{"compound": "EuCrSi3", "space_group": "#186", "method": "PBE+U", "largest spin moment on one atom [μB]": 6.660}
{"compound": "CsVBr3", "space_group": "#194", "system": "+1.5% biaxial strain in the (10-10) plane", "method": "RPBE", "remark": "not the ground state", "largest spin moment on one atom [μB]": 2.503, "experiment": "unstrained CsVBr3 (CsNiCl3 type, P63/mmc): ordered moment 1.8 μB (for V, extrapolated to 0 K, neutron diffraction)"}
{"compound": "CsMn2P6O18", "space_group": "#2", "method": "PBE+U", "largest spin moment on one atom [μB]": 4.640}
{"compound": "CrF2 (chromium difluoride)", "space_group": "#14", "method": "r2SCAN", "largest spin moment on one atom [μB]": 3.771, "experiment": "ordered moment 3.96 μB (distorted rutile, for Cr)"}
{"compound": "double perovskite Sr2GdRuO6", "method": "PBE+U", "largest spin moment on one atom [μB]": 6.840}
{"compound": "CdMnTi2O6", "space_group": "#146", "system": "+0.75% biaxial strain in the (0001) plane", "method": "LDA+U", "largest spin moment on one atom [μB]": 4.570}
{"compound": "Rb2Fe2Zn4O7", "space_group": "#136", "method": "PBE+U", "largest spin moment on one atom [μB]": 3.680}
{"compound": "CdMnS2", "space_group": "#8", "system": "+2.4% uniaxial strain along [100]", "method": "r2SCAN", "largest spin moment on one atom [μB]": 4.259}
{"compound": "AgCuCr2O4", "space_group": "#12", "system": "+2.25% shear strain between [100] and [010]", "method": "LDA", "largest spin moment on one atom [μB]": 2.715, "energy relative to the unstrained cell [meV/atom]": 0.424, "shear stress [GPa]": 0.553}
{"compound": "FePb2TaO6", "space_group": "#225", "method": "PBE", "largest spin moment on one atom [μB]": 4.008, "experiment": "FePb2TaO6 (alloy, R3m): ordered moment 3.08 μB (for Fe, 10 K, neutron powder diffraction)"}
{"compound": "Cs6V2O7", "space_group": "#14", "method": "PBE+U", "largest spin moment on one atom [μB]": 0.950}
{"compound": "Eu2Hg6Zn3", "space_group": "#167", "method": "PBE+U", "largest spin moment on one atom [μB]": 6.760}
{"compound": "GdNi2Ga2Al", "space_group": "#191", "method": "PBE+U", "largest spin moment on one atom [μB]": 6.940}
{"compound": "AgV2F7", "space_group": "C2/c", "method": "r2SCAN", "largest spin moment on one atom [μB]": 1.880}
{"compound": "Eu12Rh6Pb", "space_group": "#204", "method": "PBE+U", "largest spin moment on one atom [μB]": 6.780}
{"compound": "Ba3CoNbO7", "space_group": "Aea2", "method": "PBE+U", "largest spin moment on one atom [μB]": 2.910}
{"compound": "VS2 (vanadium disulfide)", "system": "isolated sheet, on the lattice of VSe2", "method": "r2SCAN", "remark": "doubtful", "largest spin moment on one atom [μB]": 1.187}
{"compound": "RuCoNi", "space_group": "#107", "system": "on the lattice of FeCoNi", "method": "r2SCAN", "remark": "doubtful", "largest spin moment on one atom [μB]": 1.646}
{"compound": "BaSrMn2O6", "space_group": "#187", "method": "LDA+U", "remark": "not the ground state", "largest spin moment on one atom [μB]": 3.000}
{"compound": "VSnS4", "space_group": "#164", "method": "LDA", "largest spin moment on one atom [μB]": 0.940}
{"compound": "vanadium dioxide(R)", "method": "PBEsol", "remark": "doubtful", "largest spin moment on one atom [μB]": 0.795}
{"compound": "Nd2O3 (neodymium(III) oxide)", "space_group": "#164", "method": "LAK", "largest spin moment on one atom [μB]": 2.718, "experiment": "ordered moment 1.87 μB (trigonal A-type, ceramic, for Nd, 0.28 K, neutron powder diffraction)"}
{"compound": "EuHfS3", "space_group": "#62", "method": "PBE+U", "largest spin moment on one atom [μB]": 6.720}
{"compound": "Li6Ni2Tl3", "space_group": "R-3m", "method": "PBE", "largest spin moment on one atom [μB]": 0.000}